DFT results

When δ-MoN (P63mc, #186) (10 GPa, relaxed from P63mc) is calculated with GGA-PBE, the density of states within about 0.4 eV of the Fermi energy is 0.403 states/eV per atom and the enthalpy difference with respect to the NiAs-type structure is -10.29 meV atom⁻¹.

We ran PET-MAD-S 1.6 (machine-learned potential) on SiGe (Pmm2) (+1.5% biaxial strain in the (001) plane) (remark: without LO-TO splitting) and found that its highest Γ-point phonon frequency is 464 1/cm. As measured, Si0.5Ge0.5 (diamond-type random alloy, Fd-3m) has a highest zone-centre phonon of 490 cm⁻¹ (film, 300 K, Raman scattering).

We ran B3LYP on B2 AuCs (under 4 GPa pressure) and found that its computed bandgap energy is 1.5 eV. In the lab, AuCs (Pm-3m) at ambient pressure shows an optical gap of 2.6 eV (optical absorption).

We ran r²SCAN on half-Heusler BiNiMg (under 3 GPa pressure) (remark: without LO-TO splitting) and found that its highest Γ-point phonon frequency is 243 1/cm.